Computed values

We ran PBEsol on CaCu2Ge2 [I4/mmm] and found that its resistivity from phonons at 300 K (in the basal plane) is 12.38 μΩ cm, its resistivity from phonons at 300 K (along c) is 7.000 μΩ cm, its electron-phonon coupling constant λ is 0.311 and its electrons' mean free path at 300 K is 12.53 nm. When Lu2NS [P63/mmc] is calculated with r2SCAN, the resistivity from phonons at 300 K (in the basal plane) is 23.93 μΩ cm, the resistivity from phonons at 300 K (along c) is 127.3 μΩ cm, the electron-phonon coupling constant λ is 0.547 and the electrons' mean free path at 300 K is 5.305 nm. When Ru2Rh [I4/mmm] is calculated with PBEsol, the resistivity from phonons at 300 K (in the basal plane) is 7.115 μΩ cm, the resistivity from phonons at 300 K (along c) is 9.585 μΩ cm and the electrons' mean free path at 300 K is 7.212 nm. We ran r2SCAN on Ba2SrCaAu [P4/mmm] and found that its resistivity from phonons at 300 K (in the basal plane) is 37.54 μΩ cm, its resistivity from phonons at 300 K (along c) is 44.32 μΩ cm, its electron-phonon coupling constant λ is 0.194 and its electrons' mean free path at 300 K is 10.97 nm. We ran r2SCAN on Mg3ZrRh4 [R-3m] and found that its resistivity from phonons at 300 K (in the basal plane) is 6.338 μΩ cm, its resistivity from phonons at 300 K (along c) is 7.254 μΩ cm, its electron-phonon coupling constant λ is 0.146 and its electrons' mean free path at 300 K is 18.87 nm. When ScZn2Si [P4/mmm] is calculated with r2SCAN, the resistivity from phonons at 300 K (in the basal plane) is 8.736 μΩ cm, the resistivity from phonons at 300 K (along c) is 13.22 μΩ cm, the electron-phonon coupling constant λ is 0.284 and the electrons' mean free path at 300 K is 14.29 nm. We ran PBEsol on rhodium [P63/mmc] (+1% (0001) biaxial strain) and found that its resistivity from phonons at 300 K (in the basal plane) is 8.171 μΩ cm, its resistivity from phonons at 300 K (along c) is 7.503 μΩ cm, its electron-phonon coupling constant λ is 0.426 and its electrons' mean free path at 300 K is 5.692 nm. Measurements on unstrained Rh (Fm-3m) find a resistivity of 4.3 μΩ cm (polycrystal, 273.2 K) and an electron–phonon coupling constant of 0.27 (empirical, from tunnelling, Tc and specific heat). Measurements on unstrained Rh (fcc, Fm-3m) find a resistivity of 4.7 μΩ cm (293 K). When AgAl4 [P-6m2] is calculated with PBEsol, the resistivity from phonons at 300 K (in the basal plane) is 6.797 μΩ cm, the resistivity from phonons at 300 K (along c) is 11.41 μΩ cm, the electron-phonon coupling constant λ is 0.474 and the electrons' mean free path at 300 K is 11.82 nm. When Sr2Ge3Al5 [P-4m2] is calculated with r2SCAN, the resistivity from phonons at 300 K (in the basal plane) is 26.05 μΩ cm, the resistivity from phonons at 300 K (along c) is 202.2 μΩ cm, the electron-phonon coupling constant λ is 0.779 and the electrons' mean free path at 300 K is 4.516 nm. We ran r2SCAN on Ir2Pt [I4/mmm] and found that its resistivity from phonons at 300 K (in the basal plane) is 7.890 μΩ cm, its resistivity from phonons at 300 K (along c) is 9.969 μΩ cm, its electron-phonon coupling constant λ is 0.477 and its electrons' mean free path at 300 K is 5.843 nm. We ran PBEsol on YTaN2 [P63/mmc] (lattice fixed to that of ScTaN2) (remark: doubtful) and found that its resistivity from phonons at 300 K (in the basal plane) is 20.61 μΩ cm, its resistivity from phonons at 300 K (along c) is 18.30 μΩ cm, its electron-phonon coupling constant λ is 0.052 and its electrons' mean free path at 300 K is 68.31 nm. We ran PBEsol on HfTaCSb [P63mc] (on the lattice of HfZrCSb) and found that its resistivity from phonons at 300 K (in the basal plane) is 28.08 μΩ cm, its resistivity from phonons at 300 K (along c) is 30.65 μΩ cm, its electron-phonon coupling constant λ is 0.500 and its electrons' mean free path at 300 K is 5.651 nm. We ran PBEsol on SrLuZn2Si2 [P-3m1] (lattice fixed to that of SrLaZn2Si2) and found that its resistivity from phonons at 300 K (in the basal plane) is 38.55 μΩ cm, its resistivity from phonons at 300 K (along c) is 244.8 μΩ cm, its electron-phonon coupling constant λ is 0.464 and its electrons' mean free path at 300 K is 3.995 nm. We ran PBEsol on Ta4ON [I-4m2] (lattice fixed to that of Ta4CN) and found that its resistivity from phonons at 300 K (in the basal plane) is 27.90 μΩ cm, its resistivity from phonons at 300 K (along c) is 36.82 μΩ cm, its electron-phonon coupling constant λ is 0.618 and its electrons' mean free path at 300 K is 4.833 nm. When V3Pd2 [I4/mmm] is calculated with r2SCAN, the resistivity from phonons at 300 K (in the basal plane) is 18.07 μΩ cm, the resistivity from phonons at 300 K (along c) is 40.85 μΩ cm, the electron-phonon coupling constant λ is 0.427 and the electrons' mean free path at 300 K is 5.522 nm. We ran r2SCAN on BaScZn2Ge2 [P-3m1] and found that its resistivity from phonons at 300 K (in the basal plane) is 65.64 μΩ cm, its resistivity from phonons at 300 K (along c) is 195.8 μΩ cm, its electron-phonon coupling constant λ is 0.727 and its electrons' mean free path at 300 K is 2.743 nm. We ran PBEsol on TaIrGe [P-62m] (lattice fixed to that of TaNiGe) (remark: doubtful) and found that its resistivity from phonons at 300 K (in the basal plane) is 318.6 μΩ cm, its resistivity from phonons at 300 K (along c) is 156.5 μΩ cm, its electron-phonon coupling constant λ is 1.168 and its electrons' mean free path at 300 K is 1.469 nm. We ran r2SCAN on Pt2CuAl2 [P3m1] and found that its resistivity from phonons at 300 K (in the basal plane) is 11.59 μΩ cm, its resistivity from phonons at 300 K (along c) is 30.04 μΩ cm, its electron-phonon coupling constant λ is 0.540 and its electrons' mean free path at 300 K is 7.412 nm. We ran r2SCAN on Sc3PdGa5 [P-62m] and found that its resistivity from phonons at 300 K (in the basal plane) is 38.15 μΩ cm, its resistivity from phonons at 300 K (along c) is 19.82 μΩ cm, its electron-phonon coupling constant λ is 0.173 and its electrons' mean free path at 300 K is 11.86 nm. When Hf3ZrC2N2 [P4mm] (on the lattice of Hf3TiC2N2) is calculated with r2SCAN, the resistivity from phonons at 300 K (in the basal plane) is 9.227 μΩ cm, the resistivity from phonons at 300 K (along c) is 23.10 μΩ cm, the electron-phonon coupling constant λ is 0.363 and the electrons' mean free path at 300 K is 13.16 nm. When SrYZn [I4/mmm] is calculated with PBEsol (remark: doubtful), the resistivity from phonons at 300 K (in the basal plane) is 173.5 μΩ cm, the resistivity from phonons at 300 K (along c) is 764.5 μΩ cm, the electron-phonon coupling constant λ is 1.372 and the electrons' mean free path at 300 K is 1.405 nm. We ran PBEsol on LuNi2B2C [I4/mmm] (+1% uniaxial strain along [001]) and found that its resistivity from phonons at 300 K (in the basal plane) is 39.66 μΩ cm, its resistivity from phonons at 300 K (along c) is 39.07 μΩ cm, its electron-phonon coupling constant λ is 1.027 and its electrons' mean free path at 300 K is 3.200 nm. When unstrained LuNi2B2C (I4/mmm) is measured, the resistivity is 46.8 μΩ cm (single crystal, in the basal plane, 295 K, in-plane resistivity), the resistivity is 36 μΩ cm (single crystal, 300 K, dc transport) and the electron–phonon coupling constant is 1.14 (single crystal, by McMillan's formula, from Tc and the Debye temperature). When Zr2BS MAX phase is calculated with r2SCAN, the resistivity from phonons at 300 K (in the basal plane) is 20.10 μΩ cm, the resistivity from phonons at 300 K (along c) is 160.5 μΩ cm, the electron-phonon coupling constant λ is 0.384 and the electrons' mean free path at 300 K is 5.836 nm. We ran r2SCAN on ScZrRuCu [P4mm] and found that its resistivity from phonons at 300 K (in the basal plane) is 33.20 μΩ cm, its resistivity from phonons at 300 K (along c) is 22.83 μΩ cm, its electron-phonon coupling constant λ is 0.640 and its electrons' mean free path at 300 K is 4.702 nm. We ran r2SCAN on MoTi4C5 [I4/m] and found that its resistivity from phonons at 300 K (in the basal plane) is 36.41 μΩ cm, its resistivity from phonons at 300 K (along c) is 55.80 μΩ cm, its electron-phonon coupling constant λ is 0.739 and its electrons' mean free path at 300 K is 4.220 nm. We ran PBEsol on Sc3Al4Ge2 [P-62m] (lattice fixed to that of Y3Al4Ge2) and found that its resistivity from phonons at 300 K (in the basal plane) is 106.2 μΩ cm, its resistivity from phonons at 300 K (along c) is 86.64 μΩ cm, its electron-phonon coupling constant λ is 0.617 and its electrons' mean free path at 300 K is 2.569 nm. We ran r2SCAN on CaPtSi3 [I4mm] and found that its resistivity from phonons at 300 K (in the basal plane) is 21.88 μΩ cm, its resistivity from phonons at 300 K (along c) is 28.56 μΩ cm, its electron-phonon coupling constant λ is 0.517 and its electrons' mean free path at 300 K is 7.756 nm. We ran r2SCAN on RuCoNiAl3 [P4mm] (-1% (001) biaxial strain) and found that its resistivity from phonons at 300 K (in the basal plane) is 8.606 μΩ cm, its resistivity from phonons at 300 K (along c) is 9.562 μΩ cm, its electron-phonon coupling constant λ is 0.148 and its electrons' mean free path at 300 K is 24.15 nm. When GaAlNAs [P3m1] (pressurized to 3 GPa) is calculated with PBEsol, the resistivity from phonons at 300 K (in the basal plane) is 35.17 μΩ cm, the resistivity from phonons at 300 K (along c) is 47.39 μΩ cm, the electron-phonon coupling constant λ is 0.297 and the electrons' mean free path at 300 K is 13.94 nm. We ran PBEsol on Hf2Ag [I4/mmm] and found that its resistivity from phonons at 300 K (in the basal plane) is 19.95 μΩ cm, its resistivity from phonons at 300 K (along c) is 16.46 μΩ cm, its electron-phonon coupling constant λ is 0.222 and its electrons' mean free path at 300 K is 11.42 nm. We ran r2SCAN on TiNbMoGe [P4mm] and found that its resistivity from phonons at 300 K (in the basal plane) is 26.01 μΩ cm, its resistivity from phonons at 300 K (along c) is 37.52 μΩ cm, its electron-phonon coupling constant λ is 0.426 and its electrons' mean free path at 300 K is 4.585 nm. When hafnium indium carbide MAX phase [P63/mmc] is calculated with PBEsol, the resistivity from phonons at 300 K (in the basal plane) is 8.805 μΩ cm, the resistivity from phonons at 300 K (along c) is 41.94 μΩ cm, the electron-phonon coupling constant λ is 0.157 and the electrons' mean free path at 300 K is 16.97 nm. Experiment gives it a resistivity of 19 μΩ cm (300 K) and a resistivity of 20 μΩ cm (polycrystal, 295 K).